DFT results

AuInTe4 in C2/m
functional: MS-B86bl
atomic volume: 28 Å³/atom

TiPt in Cmcm
functional: PET-OMat-S (machine-learned potential)
atomic volume: 16 Å³/atom
measured: TiPt (Pm-3m): volume = 16.26 Å³/atom (diffraction)

Sr4CdS5 in I4/mmm
functional: r²SCAN+D4
average high-frequency dielectric constant: 4.967
orientationally averaged refractive index in the long-wavelength limit: 2.229
birefringence n_∥ − n_⊥ relative to the optic axis: -0.029

CuAgGa2Br8 in C2
functional: DFT (PBEsol)
static k value: 6

rammelsbergite (NiAs2) in Pnnm
functional: mBEEF
electronic density of states near the Fermi level (within about 0.2 eV): 0.373 states/eV per atom

LiBa2AgBr6 in R3
functional: MACE-MPA-0 (machine-learned potential)
C44: 3.92 GPa
ν_VRH: 0.362
longitudinal sound velocity v_l (polycrystalline): 2.087 km/s
transverse wave speed c_T in a polycrystalline solid: 0.970 km/s
Debye temperature from elastic constants: 100.2 K

Be3Cd3SeTe5 in P3m1
functional: r2SCAN meta-GGA
atomic volume: 28 Å³/atom

NaInSnF6 in P312
functional: r2SCAN meta-GGA
minimum optical phonon frequency ω_min at the Γ point (imaginary modes negative): 47.98 cm-1
average high-frequency dielectric constant: 2.401
orientationally averaged refractive index in the long-wavelength limit: 1.549
birefringence n_∥ − n_⊥ relative to the optic axis: 0.024

Lu2O2Te in P-3m1
functional: DFT (PBEsol)
atomic volume: 17 Å³/atom

CsAuF5 in C2/m
functional: PET-MAD-S 1.6 (machine-learned potential)
atomic volume: 18 Å³/atom

Ti2ZnAl in I4/mmm
functional: LAK
atomic volume: 16 Å³/atom

NaAlSnS4 in I-4
functional: HSE06 hybrid DFT
remark: without LO-TO splitting
maximum zone-center phonon frequency (no LO-TO splitting): 459 cm-1